DFT (PBEsol) run on TiSi5N8 [#82] finished: calculated direct band gap = 2.708 eV
DFT (PBEsol) run on Cs2Nb2I3Br3 [#38], under biaxial strain of +1% in the (001) plane finished: calculated direct band gap = 0.860 eV
r²SCAN0 run on InAlPSb [#160] finished: calculated direct band gap = 1.516 eV
DFT-LDA run on t-Se, under biaxial strain of +2% in the (0001) plane finished: calculated direct band gap = 0.452 eV; vs experiment: unstrained Se (P3221): smallest direct gap 1.95 eV (at an unstated temperature)
SCAN run on CuPt-ordered Ga2PAs, under biaxial strain of +2% in the (0001) plane finished: calculated direct band gap = 1.016 eV; vs experiment: GaP0.5As0.5 (alloy, F-43m): smallest direct gap 2.04 eV (polycrystal, 1e+17 carriers per cm³, 300 K, electroreflectance)
DFT (PBEsol) run on SnGeSSe, sheet finished: calculated direct band gap = 1.020 eV
HSEsol run on CdSnO2 [#129], under 0.5 GPa pressure finished: calculated direct band gap = 1.916 eV
PBE+D3 run on Mg5SeTe4 [R3m] finished: calculated direct band gap = 2.118 eV
SCAN run on K2AgInF6 [#225] finished: calculated direct band gap = 1.869 eV
HSE06@PBE run on Hf2ZrGeO8 [#10], under biaxial strain of -1.5% in the (001) plane finished: calculated direct band gap = 4.494 eV
DFT (r2SCAN) run on GeSi9 [#160], [1-100] axis strained uniaxially by +2% finished: calculated direct band gap = 1.420 eV
GW (G₀W₀@PBE) run on Mg2CdZnO4 [Pm], +2% biaxial strain in the (001) plane finished: calculated direct band gap = 2.401 eV